Crystal & Space group & Case & experiment & Theory & Remark & Result \\
\hline
tetragonal SrZrO$_2$Se & P4/mmm & - & - & DFT (LDA) & - & E$_{form}$ -2.78 eV/atom \\
Nb & Im-3m & - & - & DFT-PBEsol & - & density of states within about 0.2 eV of the Fermi energy 1.467 states/eV per atom; mean Fermi speed 5.796 10⁵ m/s \\
orthorhombic HfSnS$_4$ & Cmmm & under an applied pressure of 3 GPa & - & DFT-r2SCAN & - & density of states within about 0.2 eV of the Fermi energy 0.029 states/eV per atom \\
CoSbS & P213 & - & - & DFT-PBEsol & - & lowest zone-center optical phonon frequency (negative if imaginary) 113.0 cm⁻¹ \\
rhombohedral Ti$_2$VTa$_2$C$_5$ & R$\bar{3}$m & +1.5% isotropic strain within the (0001) plane & - & DFT-r2SCAN & - & ΔE vs. the undeformed cell 9.020 meV atom⁻¹; average in-plane stress (tensile positive) 9.107 GPa \\
monoclinic NaLiB$_2$O$_4$ & C2 & - & - & DFT-PBE & - & electron band mass 0.64 m_e \\
rhombohedral MnFeCo$_3$Ni$_3$ & R$\bar{3}$m & +1.6% isotropic strain within the (0001) plane & - & MEAM (force field) & - & volume 11.5 Å³/atom \\
HfTi2C2N & P-3m1 & - & - & PW91 & - & density of states within about 0.2 eV of the Fermi energy 0.242 states/eV per atom \\
tetragonal RbCuMnS$_2$ & I$\bar{4}$m2 & +0.5% isotropic strain within the (100) plane & - & DFT-PBEsol & - & net magnetization 0.00 Bohr magnetons per atom \\
tetragonal LaNi$_2$Sn$_2$ & I4/mmm & under an applied pressure of 2 GPa & - & DFT (LDA) & - & volume 19.4 Å³/atom \\
monoclinic NbNiGe$_2$Si$_2$ & C2 & - & - & DFT-r2SCAN & - & theoretical energy band gap 0.00 eV \\
pyrochroite H$_2$MnO$_2$ & - & - & formation enthalpy = -166.2 kcal/mol (298 K) & PBE+D2 & not the ground state; doubtful: it includes the strain energy of another functional's geometry & E$_{form}$ -1.16 eV/atom \\
orthorhombic Pt$_3$PdSi$_4$ & Pmc2$_1$ & -1.5% strain applied along the [100] axis & - & DFT-PBEsol & - & d$_{max}$ from Pd to its first coordination shell 2.895 Å; mean ε$_{trans}$ 0.549 % \\
orthorhombic RuBi$_2$ & Pnnm & - & - & LAK & - & volume 25.8 Å³/atom \\
KBiHf2O6 & Amm2 & - & - & DFT-HSE06 & - & theoretical min. direct gap 5.341 eV \\
Pb3Si2C & I-4m2 & - & - & DFT (LDA) & - & E$_{form}$ 0.91 eV/atom \\
tetragonal DyNbO$_4$ & I4$_1$/amd & - & - & DFT-r2SCAN & doubtful: it includes the strain energy of another functional's geometry & E$_{form}$ -3.20 eV/atom \\
defect stannite ZnIn2Se4 & I-42m & - & ZnIn2Se4 (I-4): volume = 26.60 Å³/atom (diffraction) & MACE-MPA-0 (machine-learned potential) & - & volume 28.8 Å³/atom \\
Cu3Ti-type Cu$_3$Sn & - & - & volume = 14.05 Å³/atom (diffraction) & DFT-PBEsol & - & volume 13.9 Å³/atom \\
tetragonal Li$_2$MgZrO$_4$ & I$\bar{4}$m2 & +1.6% strain along the [001] axis, no transverse cell relaxation & - & PBE0 & - & theoretical energy band gap 5.46 eV \\
trigonal ScInGa$_2$O$_6$ & P$\bar{3}$m1 & under +4.5% shear between [0001] and [1$\bar{1}$00] & - & DFT (LDA) & - & hole eff. mass (directional harmonic avg.) 1.785 m_e \\
Sn2ZrTiO6 & Amm2 & - & - & MACE-MPA-0 (machine-learned potential) & - & volume 15.2 Å³/atom \\
3C-SiC & - & +1% strain applied along the [001] axis & unstrained SiC (cubic, F-43m): smallest direct gap = 6.0 eV (300 K) & HSE06@PBE & - & theoretical min. direct gap 5.743 eV \\
orthorhombic MoAg & Cmmm & - & - & DFT-PBEsol & - & E$_{form}$ 0.48 eV/atom \\
alpha-quartz SiO$_2$ & - & under an applied pressure of 5 GPa & - & DFT-PBE & - & ΔV/V$_0$ -11.19 % \\
In2PSb & P-4m2 & - & - & DFT-PBE & doubtful & shear modulus (VRH average) 22.16 GPa; Hill-averaged Young's modulus 57.26 GPa; C11 77.14 GPa; C12 25.47 GPa; C13 34.82 GPa; C33 68.34 GPa \\
rhombohedral Li$_2$TaNbO$_6$ & R3 & R3 configuration, 54% heteroatomic pairs & - & MACE-MPA-0 (machine-learned potential) & - & volume 12.6 Å³/atom \\
monoclinic Hf$_3$ZrSe$_5$Te$_3$ & Pm & -4.5% isotropic strain within the (001) plane & - & PBE+D3(BJ) & - & volume 24.2 Å³/atom \\
fcc Ta & - & - & - & PET-OMAD-S (machine-learned potential) & doubtful: the cell is unstable against strain in DFT & C11 109.4 GPa; C12 247.3 GPa; C44 25.08 GPa \\
ScInN2 & R-3m & - & - & revPBE & - & shear modulus (VRH average) 99.16 GPa; Hill-averaged Young's modulus 249.0 GPa; C11 342.2 GPa; C12 96.82 GPa; C13 79.91 GPa \\
HfZrSe$_4$ & - & 2D form & - & HSE06@PBE & - & theoretical min. direct gap 1.260 eV \\
trigonal Cs$_5$RbF$_6$ & P$\bar{3}$m1 & - & - & DFT-PBEsol & - & E$_{form}$ -2.66 eV/atom \\